## WMoNb$_2$ [Ama2, no. 40]
r²SCAN results
mean distance from Mo to its 14 nearest neighbours: 2.994 Å

## Ni$_2$CoScB$_2$ [Cccm, no. 66]
LDA results
remark: doubtful: it includes the strain energy of another functional's geometry
formation energy: -0.63 eV per atom

## GaAlSrB$_2$O$_7$ [R3, no. 146], under biaxial strain of -3% in the (0001) plane
HSE06 results
strain normal to the (0001) plane: 2.742 %

## TlAgCsFrCl$_6$ [F$\bar{4}$3m, no. 216]
N12-SX results
theoretical band gap: 0.53 eV

## Ir$_2$Si [Fm$\bar{3}$m, no. 225]
LDA results
volume: 14.5 Å³ per atom

## TaScO$_4$ [Cmmm, no. 65]
HISS results
volume: 11.7 Å³ per atom

## AlGaBP$_3$ [Imm2, no. 44], in the GaAlBAs$_3$ lattice
revM06 results
theoretical band gap: 3.12 eV

## AlCuNb$_4$ [I422, no. 97]
HSE06 results
remark: without LO-TO splitting
highest zone-center phonon frequency: 407 cm⁻¹

## SnCeMg [I4/mmm, no. 139], under biaxial strain of +2% in the (100) plane
GGA-PBEsol results
net magnetic moment: 0.31 μB per atom

## Mn$_3$CrMo$_2$ [R$\bar{3}$m, no. 166]
MACE-MPA-0 (machine-learned potential) results
lowest optical phonon at the zone centre (negative if imaginary): 56.10 cm⁻¹

## Pt$_2$MnMg [Pmmm, no. 47], ε_[110] = +1.5%, uniaxial
r²SCAN results
theoretical band gap: 0.00 eV

## In [Cmcm, no. 63]
HSE06 results
remark: doubtful: it includes the strain energy of another functional's geometry
energy relative to the I4/mmm structure: 7.09 meV/atom

## NbZrCN [P4/mmm, no. 123]
GGA-PBEsol results
remark: without LO-TO splitting
highest zone-center phonon frequency: 600 cm⁻¹

## Mo2Ga2C [P63/mmc]
r²SCAN results
lattice constant a: 3.042 Å
lattice constant c: 18.00 Å
density: 7.906 g/cm³
mean distance to the nearest neighbour: 2.251 Å
experiment: a = 3.031, c = 18.11 Å

## NiIrLaCa [Amm2, no. 38]
PBEsol+DMFT results
largest lasting moment of a d shell in the paramagnet: 0.099 μB
largest instantaneous moment of a d shell: 0.981 μB
mass enhancement of the quasiparticles: 1.214

## Al5PSb4 [R3m]
PET-OMAD-S+D3(BJ) (machine-learned potential) results
elastic constant C44: 25.32 GPa
Poisson's ratio (Hill average): 0.292
Vickers hardness (empirical estimate): 4.318 GPa
longitudinal speed of sound in a polycrystal: 4.863 km/s
transverse speed of sound in a polycrystal: 2.637 km/s
elastic Debye temperature: 294.3 K

## PdPtTa$_2$ [Cmmm, no. 65]
HSEsol results
remark: without LO-TO splitting
highest zone-center phonon frequency: 216 cm⁻¹

## Sc$_3$O [P6$_3$22, no. 182]
r²SCAN-L results
density of states within about 0.2 eV of the Fermi level: 1.361 states/eV per atom

## Co$_3$Ti$_2$Lu [P4/mmm, no. 123]
r²SCAN+rVV10 results
volume: 14.5 Å³ per atom

## InGaAl2N4 [Amm2], -1.5% biaxial strain in the (001) plane, other dimensions held
r²SCANh results
theoretical band gap: 2.96 eV

## Fe3MnB2 [Fmm2]
GGA-PBEsol results
remark: without LO-TO splitting
highest zone-center phonon frequency: 595 cm⁻¹

## TiCu3Ga4 [P4/mmm]
HSE06 results
volume: 14.2 Å³ per atom

## Pb$_2$Hf$_2$CGe$_3$ [Pmm2, no. 25]
r²SCAN results
lowest optical phonon at the zone centre (negative if imaginary): -86.92 cm⁻¹

## Pd$_2$Cl$_5$F$_3$ [Cm, no. 8], under biaxial strain of -3.6% in the (001) plane
CHGNet 0.3.0 (machine-learned potential) results
volume: 20.6 Å³ per atom